Computed values

Crystal & Space group & System & Theory & Remark & Result & measured \\
\hline
monoclinic CaThNb2O8 & C2 & - & HSE06 & - & calculated least direct gap 5.49 eV & - \\
trigonal Li2Mg2Zr2Ir2Sn3 & P3m1 & no spin & r2SCANh & - & calculated least direct gap 0.86 eV; density 7.77 g/cm³ & - \\
orthorhombic BeSiP2 & Pmc21 & - & HSE06 & - & calculated least direct gap 1.89 eV & - \\
monoclinic CuAu3Ga2Al2Te8 & P2 & - & HSE06 & - & calculated least direct gap 0.92 eV & - \\
orthorhombic Yb2HfO4 & Pbam & - & HSE06 & - & calculated least direct gap 1.34 eV & - \\
tetragonal GaIrTeO6 & P42nm & - & HSE06 & - & calculated least direct gap 1.44 eV; density 8.39 g/cm³; energy above competing phases 31 meV/atom & - \\
rhombohedral BSe & R3m & - & HSE06+D3 & - & calculated least direct gap 3.87 eV; calculated band gap with spin-orbit coupling 2.40 eV; density 4.82 g/cm³; energy above competing phases 27 meV/atom & - \\
monoclinic SrZn2TiTaN5 & Cc & - & HSE06 & - & calculated least direct gap 3.74 eV; calculated band gap with spin-orbit coupling 3.67 eV; density 5.86 g/cm³; energy above competing phases 69 meV/atom & - \\
monoclinic Si3As4 & C2/m & - & HSE06 & - & calculated least direct gap 1.44 eV & - \\
fergusonite YNbO4 & - & - & HSE06 & - & calculated least direct gap 5.38 eV; calculated band gap with spin-orbit coupling 5.24 eV & band gap = 4.1 eV \\
trigonal GaSbHBr & P3m1 & - & HSE06 & - & calculated least direct gap 1.44 eV; calculated band gap with spin-orbit coupling 1.21 eV & - \\
tetragonal ZnSnTeO6 & P42nm & - & r2SCAN & - & calculated least direct gap 1.55 eV & - \\
wurtzite MgS & - & - & HSE06 & - & calculated least direct gap 4.53 eV & - \\
M′-NdTaO4 & - & - & HSE06 & 4f levels left out & calculated least direct gap 5.97 eV; calculated band gap with spin-orbit coupling 5.54 eV & - \\
orthorhombic Cs3MoO4 & Pnma & - & r2SCAN+U & - & calculated least direct gap 1.63 eV; calculated band gap with spin-orbit coupling 1.58 eV & - \\
monoclinic TbB3O6 & C2 & - & HSE06 & 4f levels left out & calculated least direct gap 6.87 eV & - \\
RhVO4 & Pnc2 & - & r2SCANh & - & calculated least direct gap 1.81 eV; density 6.06 g/cm³; energy above competing phases 59 meV/atom & - \\
triclinic Tl2Sb2O(PO4)2 & P1 & - & r2SCAN & - & calculated least direct gap 3.55 eV & - \\
PN2H & I212121 & - & HSE06 & - & calculated least direct gap 6.40 eV; density 2.51 g/cm³; energy above competing phases -38 meV/atom & - \\
tetragonal K4ZnMnV4O14 & P42/m & - & r2SCAN+U & - & calculated least direct gap 2.73 eV & - \\
orthorhombic CsBiUO6 & Imma & - & HSE06 & - & calculated least direct gap 2.37 eV; density 6.77 g/cm³; energy above competing phases 55 meV/atom & - \\
tetragonal Cu2HgSiS4 & I-4 & - & HSE06 & - & calculated least direct gap 2.01 eV; density 5.11 g/cm³; energy above competing phases 18 meV/atom & Cu2HgSiS4 (orthorhombic, Pmn21): density = 5.2271 g/cm³ (X-ray density) \\
monoclinic Rb6Sn2O7 & P21 & - & r2SCAN & - & calculated least direct gap 2.91 eV & - \\
orthorhombic Ca2SnTeO7 & Imma & - & HSE06 & - & calculated least direct gap 4.09 eV; density 5.18 g/cm³; energy above competing phases -2 meV/atom & - \\
chrysoberyl (BeAl2O4) & - & - & HSE06 & - & calculated least direct gap 8.38 eV; density 3.72 g/cm³; energy above competing phases -17 meV/atom & band gap = 9.0 eV (approximate value), density = 3.76 g/cm³ (orthorhombic, theoretical density) \\
BaCa4Ge2N6 & C2/m & - & HSE06 & - & calculated least direct gap 3.26 eV & - \\
ilmenite CdTiO3 & R-3 & - & r2SCANh & - & calculated least direct gap 4.52 eV; calculated band gap with spin-orbit coupling 4.41 eV; density 5.90 g/cm³; energy above competing phases -27 meV/atom & density = 5.8 g/cm³ (ilmenite); CdTiO3 (R-3): band gap = 4.0 eV (film, 151.04 nm, UV-Vis transmission) \\
monoclinic SrYNiH5 & P21/m & - & r2SCAN & - & calculated least direct gap 0.88 eV & - \\
ZnRh2Se4 & Fd-3m & - & HSE06 & - & calculated least direct gap 1.53 eV & - \\
Cs2LuGaO4 & P1 & - & r2SCANh & - & calculated least direct gap 4.05 eV; density 5.46 g/cm³; energy above competing phases 39 meV/atom & - \\
tetragonal AgAuInAlTe4 & I-4 & - & HSE06+D3 & - & calculated least direct gap 1.22 eV; density 6.54 g/cm³; energy above competing phases 21 meV/atom & - \\
LaPtSb & F-43m & - & r2SCANh & - & calculated least direct gap 0.81 eV; density 9.52 g/cm³; energy above competing phases 43 meV/atom & - \\